Computed values

We ran r²SCAN on Sn₂Ge₅Se₇ (space group R3̄m, No. 166) (-1.5% biaxial strain in the (0001) plane) and found that its lattice constant a is 3.984 Å, its lattice constant c is 70.74 Å, its theoretical density is 5.910 g/cm3, its average nearest-neighbour interatomic distance is 2.839 Å, its minimum distance from Ge to its nearest neighbors is 2.803 Å and its maximum first-shell bond length around germanium is 2.811 Å.

We ran GGA-PBEsol on CmPt₂ (space group Fd3̄m, No. 227) and found that its lattice constant a is 7.629 Å, its theoretical density is 19.06 g/cm3, its average nearest-neighbour interatomic distance is 2.852 Å, its minimum first-shell distance around Cm is 3.163 Å and its maximum distance from Cm to its first-shell neighbors is 3.304 Å.

When BeAg₂SnSe₄ (space group I4̄2m, No. 121) (+2% biaxial strain in the (001) plane) is calculated with r²SCAN, the lattice constant a is 5.666 Å, the lattice constant c is 12.40 Å, the theoretical density is 5.502 g/cm3, the average nearest-neighbour interatomic distance is 2.414 Å, the minimum distance from Sn to its nearest neighbors is 2.592 Å and the maximum first-shell bond length around tin is 2.592 Å.

When In2Al5P3As4 (space group R3m) (at 3 GPa) is calculated with r²SCAN, the lattice constant a is 3.985 Å, the lattice constant c is 68.58 Å, the theoretical density is 4.000 g/cm3, the average nearest-neighbour interatomic distance is 2.417 Å, the minimum distance from Al to its nearest neighbors is 2.330 Å and the maximum first-shell bond length around aluminum is 2.437 Å.

When BaAg₂GeSe₃S (space group Cm, No. 8) (+0.75% biaxial strain in the (010) plane) is calculated with r²SCAN, the lattice constant a is 8.419 Å, the b is 9.979 Å, the lattice constant c is 6.517 Å, the theoretical density is 5.479 g/cm3, the average nearest-neighbour interatomic distance is 2.511 Å and the minimum distance from Ag to its nearest neighbors is 2.599 Å.

We ran r²SCAN on Ta₄NiCu₃Al₄ (space group Amm2, No. 38) (at 10 GPa) and found that its lattice constant a is 7.893 Å, its b is 4.945 Å, its lattice constant c is 8.353 Å, its theoretical density is 11.01 g/cm3, its average nearest-neighbour interatomic distance is 2.506 Å and its mean distance d_avg of the 12 nearest atoms from the Ni site is 2.623 Å.

We ran r²SCAN on Pd₂Au₂Al (space group I4/mmm, No. 139) and found that its lattice constant a is 2.930 Å, its lattice constant c is 18.21 Å, its theoretical density is 13.46 g/cm3 and its average nearest-neighbour interatomic distance is 2.696 Å.

When Sr₃Sn₂O₇ (space group Cmcm, No. 63) is calculated with r²SCAN, the lattice constant a is 20.59 Å, the b is 5.807 Å, the lattice constant c is 5.731 Å, the theoretical density is 5.935 g/cm3 and the average nearest-neighbour interatomic distance is 2.157 Å. Experiment gives it a = 20.688, b = 5.736, c = 5.71 Å (diffraction, on the paper's own axes).

We ran r²SCAN on V₃Pt₅ (space group P4/mmm, No. 123) and found that its lattice constant a is 2.717 Å, its lattice constant c is 15.53 Å, its theoretical density is 16.34 g/cm3 and its average nearest-neighbour interatomic distance is 2.652 Å.

We ran r²SCAN on KAgCl₃ (space group R3̄c, No. 167) (-0.8% biaxial strain in the (0001) plane) and found that its lattice constant a is 7.102 Å, its lattice constant c is 17.45 Å, its theoretical density is 3.311 g/cm3, its average nearest-neighbour interatomic distance is 2.675 Å, its minimum distance from Ag to its nearest neighbors is 2.531 Å and its maximum first-shell bond length around silver is 2.531 Å.

When C₆H₂F₄O₂ (space group P2₁/c, No. 14) (at 1 GPa) is calculated with HSE06+D3, the lattice constant a is 6.476 Å, the b is 4.601 Å, the lattice constant c is 9.973 Å, the theoretical density is 2.149 g/cm3, the average nearest-neighbour interatomic distance is 1.240 Å and the minimum distance from H to its nearest neighbors is 0.986 Å.

We ran r²SCAN on Sc₃O (space group P6₃22, No. 182) (+0.5% biaxial strain in the (0001) plane) and found that its lattice constant a is 5.677 Å, its lattice constant c is 5.200 Å, its theoretical density is 3.452 g/cm3, its average nearest-neighbour interatomic distance is 2.255 Å, its minimum distance from O to its nearest neighbors is 2.255 Å and its maximum first-shell bond length around oxygen is 2.255 Å.

When BaSrCa₄P₄ (space group C2/m, No. 12) is calculated with HSE, the lattice constant a is 17.40 Å, the b is 4.738 Å, the lattice constant c is 8.199 Å, the theoretical density is 2.837 g/cm3, the average nearest-neighbour interatomic distance is 2.942 Å and the lattice angle β of the conventional cell is 118.1 degrees.

When Zn₂Cd₂SSeTe₂ (space group Amm2, No. 38) is calculated with GGA-PBEsol, the lattice constant a is 4.200 Å, the b is 8.551 Å, the lattice constant c is 12.06 Å, the theoretical density is 5.533 g/cm3, the average nearest-neighbour interatomic distance is 2.510 Å and the minimum distance from S to its nearest neighbors is 2.420 Å.

When FeCoPd₆ (space group P4/mmm, No. 123) (at 10 GPa) is calculated with GGA-PBEsol, the lattice constant a is 3.755 Å, the lattice constant c is 7.525 Å, the theoretical density is 11.79 g/cm3, the average nearest-neighbour interatomic distance is 2.655 Å, the minimum distance from Co to its nearest neighbors is 2.655 Å and the maximum first-shell bond length around cobalt is 2.655 Å.

When HfMo₃Se₂Te₆ (space group P3m1, No. 156) (+1.2% uniaxial strain along [0001]) is calculated with r2SCAN+rVV10, the lattice constant a is 3.566 Å, the lattice constant c is 28.13 Å, the theoretical density is 7.449 g/cm3, the average nearest-neighbour interatomic distance is 2.699 Å, the minimum distance from Te to its nearest neighbors is 2.727 Å and the maximum first-shell bond length around tellurium is 2.873 Å.